Computed values

MACE-MPA-0 (machine-learned potential) predicts that MoBiCrSb₃ in Pm has a lowest Γ-point phonon frequency excluding acoustic modes (imaginary reported as negative) of 55.63 cm^-1.
GW (G0W0@PBE) predicts that α-AlLiO₂ (-1% uniaxial strain along [0001]) has a computed band gap of 8.98 eV.
PET-OMAD-S (machine-learned potential) predicts that a free-standing 2D crystal of Ga₃P₂N has a mean in-plane stiffness (2D Young's modulus) of 74.02 N/m.
HSEsol gives a sheet of ZrSe2 a computed band gap of 1.13 eV.
r2SCAN meta-GGA predicts that V₆SiAs in Pm3̄ (remark: doubtful: it includes the strain energy of another functional's geometry) has a formation energy per atom of -0.52 eV per atom.
PBE+D3 predicts that fluorite CdF₂ in Fm3̄m has a CBM effective mass of 0.38 m_e. In experiments on it, the electron mass is 0.4 m_e.
MACE-MPA-0+D3(BJ) (machine-learned potential) predicts that PbGeP₂ in R3m has a lowest Γ-point phonon frequency excluding acoustic modes (imaginary reported as negative) of -25.38 cm^-1.
rev-vdW-DF2 gives Nb2WMoS8 in Pmm2 a formation energy per atom of -1.10 eV per atom.
r2SCAN meta-GGA predicts that Ru₆NbTa in P4/mmm has a density of states within about 0.2 eV of the Fermi energy of 1.097 states/eV per atom.
DFT (PBE) predicts that HfZrSe4 in I-4m2 (+3% uniaxial strain along [001]) has a lowest Γ-point phonon frequency excluding acoustic modes (imaginary reported as negative) of -29.90 cm^-1.
DFT (PBEsol) predicts that SnHfSe₄ in R3̄m has a unit cell dimension a of 4.550 Å, a unit cell dimension c of 24.01 Å, a mass density of 7.095 g/cm^3, an average nearest-neighbor distance ⟨d_NN⟩ of 2.760 Å and a closest interatomic contact involving tin of 2.924 Å.
DFT (PBEsol) gives Sc₂Y₃N₅ in R3̄m a Hill-averaged shear modulus G_H of 135.0 GPa, an E_VRH of 324.5 GPa, a C11 of 357.6 GPa, a C12 of 94.10 GPa, a C13 of 90.35 GPa and a C33 of 368.4 GPa.
DFT-LDA predicts that AlGa₂PAs₂ in P3m1 (+1.5% biaxial strain in the (11-20) plane) has a directionally averaged hole effective mass (harmonic mean) of 0.125 m_e, an energy difference ΔE with respect to the unstrained lattice of 5.016 meV atom⁻¹ and a mean in-plane stress σ_∥ (positive = tensile) of 2.456 GPa.
HSE06@PBE predicts that SnGe₂O₆ in C2/c (+0.5% biaxial strain in the (001) plane) has a computed smallest direct gap of 4.122 eV.
SevenNet-0+D3(BJ) (machine-learned potential) gives HfMg₂SiO₆ in R3 (remark: without LO-TO splitting) a top zone-centre optical mode of 704 cm^-1.
r2SCAN meta-GGA predicts that PtPdSi₂ in Pmn2₁ (+3% biaxial strain in the (001) plane, other dimensions held) has a density of states within about 0.2 eV of the Fermi energy of 0.252 states/eV per atom, an energy difference ΔE with respect to the unstrained lattice of 29.40 meV atom⁻¹ and a mean in-plane stress σ_∥ (positive = tensile) of 9.755 GPa.
MACE-MPA-0 (machine-learned potential) predicts that AuBr in I41/amd (at 2 GPa) has an average volume per atom of 28.6 Å³ per atom. As measured, AuBr (I41/amd) at ambient pressure has a volume of 27.85 Å³/atom (diffraction).
PBE+D3(BJ) predicts that AlIn₃NSb₃ in Pmm2 (-0.5% biaxial strain in the (001) plane) has an average volume per atom of 27.9 Å³ per atom.
SevenNet-l3i5 (machine-learned potential) predicts that In₃GaN₄ in P4̄3m has a lowest Γ-point phonon frequency excluding acoustic modes (imaginary reported as negative) of 116.9 cm^-1.
GW (G0W0@LDA) gives wurtzite AlAs in P63mc a computed band gap of 2.20 eV. Experimentally, AlAs (F-43m) has a band gap of 2.2 eV (298 K).
GW (G0W0@PBEsol) predicts that AlF3 in Pm-3m (started as R32) has a computed band gap of 12.20 eV. As measured, AlF3 (R-3c) has a band gap of 11.0 eV (approximate value).
DFT (PBEsol) gives Bi2Al4O9 in Pbam a CBM effective mass of 0.56 m_e.
DFT (PBEsol) predicts that a sheet of InGaS2 (remark: doubtful) has a conduction band minimum below the vacuum level of 4.52 eV.
MACE-MPA-0+D3(BJ) (machine-learned potential) gives SnTiPb₂O₆ in Fm3̄m a bulk modulus B_0 of 169 GPa.
GW (G0W0@PBE) predicts that FeAsS in P2₁/c (+2.25% shear strain between [100] and [010]) has a computed smallest direct gap of 1.095 eV. In experiments on unstrained FeAsS (P21/c), the band gap is 0.78 eV.
DFT-LDA predicts that Zr₂Ag in Cmmm (remark: doubtful: it includes the strain energy of another functional's geometry) has a formation energy per atom of 0.02 eV per atom.
DFT (PBEsol) predicts that CaF2 in Fm-3m (+6.75% shear strain between [001] and [110]) has an energy difference ΔE with respect to the unstrained lattice of 6.256 meV atom⁻¹ and a shearing stress of 2.222 GPa.
r²SCAN+D3(BJ) gives CdCl₂ in R3̄m a unit cell dimension a of 3.842 Å, a unit cell dimension c of 17.38 Å, a mass density of 4.112 g/cm^3, an average nearest-neighbor distance ⟨d_NN⟩ of 2.642 Å, a d_min(Cl–first shell) of 2.642 Å and a longest Cl bond length in the first coordination shell of 2.642 Å. Experiment gives it a = 3.844, c = 17.489 Å (C19) and a density of 4.047 g/cm³ (C19).
PET-OMat-S (machine-learned potential) predicts that Pd₂Ir₂GeSi₃ in Pm has a bulk modulus B_0 of 162 GPa.
PET-OMAD-S+D3(BJ) (machine-learned potential) gives In₅Sb₄Bi in R3m a formation energy per atom of 0.04 eV per atom.
rev-vdW-DF2 gives a sheet of Mg2IBr3 (remark: doubtful) a VBM depth below vacuum of 6.83 eV.
AM05 gives Cd₂PbSSe₂ in P3̄m1 (+3.6% biaxial strain in the (0001) plane) a lowest Γ-point phonon frequency excluding acoustic modes (imaginary reported as negative) of -45.21 cm^-1.